DFT results

When wurtzite AlN co-doped with Ca (16.7% of cation sites) and Ti (16.7% of cation sites) ((0001) film, -2% biaxial strain, one Al₃₂Ca₈Ti₈N₄₈ SQS) is calculated with PBEsol (remark: not checked against measurements), the lattice constant a is 3.190 Å and the lattice constant c is 5.189 Å. We ran HSE06 on Al-doped, O-deficient Pca2_1 ZrO₂ with Al on 6.25% of cation sites and O vacancies on 1.56% (charge-compensating) plus 1.56% (uncompensated) of the O sites (0 GPa, Zr₃₀Al₂O₆₂ quasirandom supercell, single configuration) (remark: not checked against measurements) and found that its lattice constant a is 5.249 Å, its lattice constant b is 5.033 Å and its lattice constant c is 5.056 Å. When zinc blende AlN co-doped with 4.17% Mg and 4.17% Hf on the cation sites (0 GPa, Al₄₄Mg₂Hf₂N₄₈ quasirandom supercell, single configuration) is calculated with r2SCAN+rVV10 (remark: not checked against measurements), the lattice constant a is 4.403 Å. We ran LDA on w-Al₀.₆₇Sc₀.₃₃N:La with La at 8.33% of cation sites ((0001) film, +1% biaxial strain, one Al₂₈Sc₁₆La₄N₄₈ SQS) (remark: not checked against measurements) and found that its lattice constant a is 3.341 Å and its lattice constant c is 4.958 Å. Experimentally, NiHg4 (Im-3m) has a = 6.01 Å (cI10). When NiHg4 (Im-3m) is calculated with r2SCAN, the lattice constant a is 6.077 Å. In experiments on CaNiGeH (P4/nmm), a = 3.999, c = 7.76 Å (powder diffraction). When CaNiGeH (P4/nmm, tetragonal) is calculated with r2SCAN, the lattice constant a is 3.953 Å and the lattice constant c is 7.825 Å. We ran LDA on perovskite SrHfO3 with 1 Mg for Sr in 8 formula units (stress-free, space group Pm, pseudocubic axes a ≤ b ≤ c) (remark: not checked against measurements) and found that its lattice constant a is 4.022 Å, its lattice constant b is 4.025 Å, its lattice constant c is 4.026 Å, its volume per formula unit is 65.15 Å³, its mean bond angle at the anions that join octahedra is 153.5 degrees and its largest deviation of a cell angle from 90° is 0.9 degrees. We ran r2SCAN on shandite-type Pd₃Tl₂S₂ and found that its lattice constant a (hexagonal axes) is 5.884 Å and its lattice constant c (hexagonal axes) is 14.173 Å. We ran r2SCAN+rVV10 on zinc blende AlN co-doped with 16.7% Mg and 8.33% Ta on the cation sites (0 GPa, Al₃₆Mg₈Ta₄N₄₈ quasirandom supercell, single configuration) (remark: not checked against measurements) and found that its lattice constant a is 4.459 Å. We ran HSE06 on Ba/Ta co-substituted Pca2₁ Hf₀.₅Zr₀.₅O₂ (Ba on 6.25% of cation sites, Ta on 12.5% of cation sites) (0 GPa, Hf₁₃Zr₁₃Ta₄Ba₂O₆₄ quasirandom supercell, single configuration) (remark: not checked against measurements) and found that its lattice constant a is 5.305 Å, its lattice constant b is 5.088 Å and its lattice constant c is 5.101 Å. We ran r2SCAN+rVV10 on w-Ga₀.₇₅Sc₀.₂₅N:Al with Al at 8.33% of cation sites (0 GPa, Ga₃₂Sc₁₂Al₄N₄₈ quasirandom supercell, single configuration) and found that its lattice constant a is 3.262 Å and its lattice constant c is 5.171 Å. We ran r2SCAN on w-GaN:Sc with Sc at 41.7% of cation sites ((0001) film, -1% biaxial strain, one Ga₂₈Sc₂₀N₄₈ SQS) (remark: not checked against measurements) and found that its lattice constant a is 3.304 Å and its lattice constant c is 5.264 Å.